We ran r2SCAN on K2CdGe (Cmcm) (at 2 GPa) and found that its volume is 30.6 Å³/atom.
When hexagonal Sc₃Sb₂Te (P6₃/mmc) is calculated with MACE-MPA-0 (machine-learned potential), the volume is 25.7 Å³/atom.
We ran PBEsol on rock salt TiC (-1% uniaxial deformation along [110]) and found that its volume is 9.8 Å³/atom. Experiment gives unstrained TiC (Fm-3m) a volume of 10.13 Å³/atom (diffraction).
We ran PBEsol on trigonal SrCu₂GeSb₂ (P-3m1) and found that its volume is 21.8 Å³/atom.
When trigonal In₃Al₃P₄As₂ (P3m1) is calculated with HSE06, the volume is 23.7 Å³/atom.
When trigonal TiW₂O₈ (titanium tungsten oxide) (P-3m1) is calculated with MACE-MPA-0+D3(BJ) (machine-learned potential), the volume is 16.4 Å³/atom.
We ran LDA on monoclinic Mg₂Ge₃ (magnesium germanide) (C2/m) and found that its volume is 18.7 Å³/atom.
We ran PBEsol on Nb6Cr5Ni (Immm) (-3.6% uniaxial strain along [001]) and found that its volume is 14.2 Å³/atom.